Compound & Symmetry & System & Theory & Result & experiment \\
\hline
B2In2O6Zr & R-3 & - & a calculation of effective masses (r²SCAN on HSE06's structure, without spin-orbit coupling) & energy separation between the VBM and the opposite-spin valence band edge 0.00 eV & - \\
GeO2 & Pna21 & - & r²SCAN+rVV10 & cell volume per atom 14.7 A^3/atom & GeO2 (P42/mnm): volume = 9.22 Å³/atom (diffraction) \\
NaSbZn & P6_3mc & temperature: 300 & PET-OMAD, anharmonic (SCPH) (on a structure that the potential relaxed and DFT didn't) & static ω_min in the supercell (SCPH, ML potential, T = 300 K) 27 1/cm; lowest static phonon frequency among unit-cell-doubling modes at 300 K from SCPH using a machine-learning interatomic potential 49 1/cm; lattice anharmonicity σ from SCPH calculations at 300 K with a machine-learned force field 0.28; SCPH phonon free energy at 300 K using a machine learning interatomic potential -41.0 meV/atom; temperature above which the structure is dynamically stable by SCPH with a machine-learning interatomic potential 0.0 K & - \\
mackinawite (FeS) & - & - & r²SCAN & formation enthalpy -0.55 eV/atom & FeS (troilite, P-62c): formation enthalpy = -100 kJ/mol (298.15 K) \\